Computed values

compound; space group; system; theory; remark; result; experiment
VO2; Pmc21; +3% biaxial strain in the (001) plane; DFT (LDA); not the ground state; "N(E) within ~0.4 eV of EF 0.850 states/eV per atom; maximum local spin moment 0.809 Bohr magnetons"; -
HfEuO2S; #123; keeping the EuTiO2S lattice; DFT-PBEsol; -; maximum local spin moment 6.589 Bohr magnetons; -
Sb4Bi3Br3; C2/m; on the lattice of Sb4Bi3Cl3; DFT-PBE; -; N(E) within ~0.2 eV of EF 0.514 states/eV per atom; -
Fe3Si; #221; -; LAK; -; "N(E) within ~0.2 eV of EF 0.331 states/eV per atom; mean magnitude of the group velocity on the Fermi surface 6.034 10⁵ m/s; DOS spin polarization near EF 2.44 %; maximum local spin moment 2.814 Bohr magnetons"; Fe3Si (Cu2MnAl type, Fm-3m): ordered moment = 2.15 μB (for Fe, Fe II site)
SnSi3O8; #12; +1% strain applied along the [010] axis; DFT-PBE; -; V/N 9.1 Å³ per atom; -
SbVSe4; -; sheet, +0.8% uniaxial strain in its plane, at right angles to a shortest lattice vector; DFT-PBEsol; -; net magnetic moment μ 0.04 Bohr magnetons per atom; -
MoWS4; #187; -; DFT-PBEsol; -; calculated band gap 0.78 eV; MoWS4 (alloy, P63/mmc): band gap = 1.4 eV (photoluminescence at ambient conditions)
BiAuF4; #65; -; optB88-vdW; doubtful; hole effective mass (harmonic mean over directions) 2.728 m0; -
Ru2CoPdSi8; R3m; at 9 GPa; PET-OMat-S (machine-learned potential); -; V/N 14.1 Å³ per atom; -
SnGe3Si2N8; #6; -0.5% biaxial strain parallel to (010); MACE-MPA-0+D3(BJ) (machine-learned potential); -; V/N 12.3 Å³ per atom; -
Mo2W2GeSi7; #99; +2.4% biaxial strain parallel to (001); DFT-r2SCAN; -; perpendicular strain ε⊥ along the (001) normal -0.762 %; -
KCsHCl; #99; -; DFT-PBEsol; -; effective mass of electrons 0.84 m0; -